DFT results

| Crystal | Space group | Case | measured | Method | Remark | Result |
|---|---|---|---|---|---|---|
| zinc-blende CdSe | - | - | CdSe (P63mc): size of the birefringence 0.019 (single crystal, positive (ne > no)) | PBE+D3(BJ) | - | signed birefringence (n_ε − n_ω) 0.000 |
| SnSi₄C₅ | R3m | +1% (0001) biaxial strain | - | PBE | - | m_h* (harmonic average over directions) 0.617 mₑ; energy difference ΔE with respect to the unstrained lattice 3.380 meV per atom; average in-plane stress (σ_xx + σ_yy)/2 (tensile > 0) 4.660 GPa |
| Na₂AgBi₃S₆ (sodium silver bismuth sulfide) | C2/m | - | - | r²SCAN | - | calculated minimum direct band gap 1.739 eV |
| AlGaNP | R3m | - | - | PBEsol | - | frequency of the lowest Γ-point optical mode (negative values denote imaginary frequencies) 119.6 cm^-1 |
| CdSeMoO6 | - | sheet | - | r²SCAN | - | CBM depth below vacuum 5.11 eV |
| cubic ZrPbO₃ | - | - | - | PBEsol | - | conduction-band effective mass 0.27 mₑ |
| InZnAs (indium zinc arsenide) | F-43m | - | - | PBE+D3(BJ) | - | frequency of the lowest Γ-point optical mode (negative values denote imaginary frequencies) 107.2 cm^-1 |
| RbNaH2O2 | Pm | -3% uniaxial strain along [001] | - | PBE | - | average volume per atom 16.9 Å³ per atom |
| MoW₃S₄Se₄ | Pmm2 | -1% (010) biaxial strain | - | PBE+D3(BJ) | - | maximum distance from W to its first-shell neighbors 2.518 Å; out-of-plane strain ε_⊥ for the (010) orientation 0.358 % |
| AgPO₃ | R3m | - | - | PBE+D2 | - | calculated E_g 1.27 eV |
| MnCo2 | P-3m1 | - | - | PBE | - | average volume per atom 10.4 Å³ per atom |
| scheelite-type CaMoO4 | I41/a | - | band gap 3.87 eV (powder, optical band gap) | HSE06@PBE | - | calculated minimum direct band gap 5.234 eV |
| rhombohedral AlF₃ | - | - | - | rSCAN | doubtful | m_h* (harmonic average over directions) 5.216 mₑ |
| SnMg₂SiN₄ | I-42m | - | - | LDA | - | average volume per atom 11.8 Å³ per atom |
| Hf₅S₆Se₄ | Cm | -2% (001) biaxial strain | unstrained HfS1.2Se0.8 (alloy, CdI2-type layered hexagonal, P-3m1): band gap 1.66 eV (300 K, optical absorption) | rev-vdW-DF2 | - | calculated E_g 0.38 eV |
| Cu6SnGe | Pmm2 | +3% uniaxial strain along [001] | - | PBE | - | lattice constant a 4.252 Å; unit-cell edge length b 5.457 Å; cell parameter along the c axis 4.809 Å; ρ_calc 8.520 g/cm3; mean nearest-neighbour distance 2.623 Å; minimum first-shell distance around Cu 2.593 Å |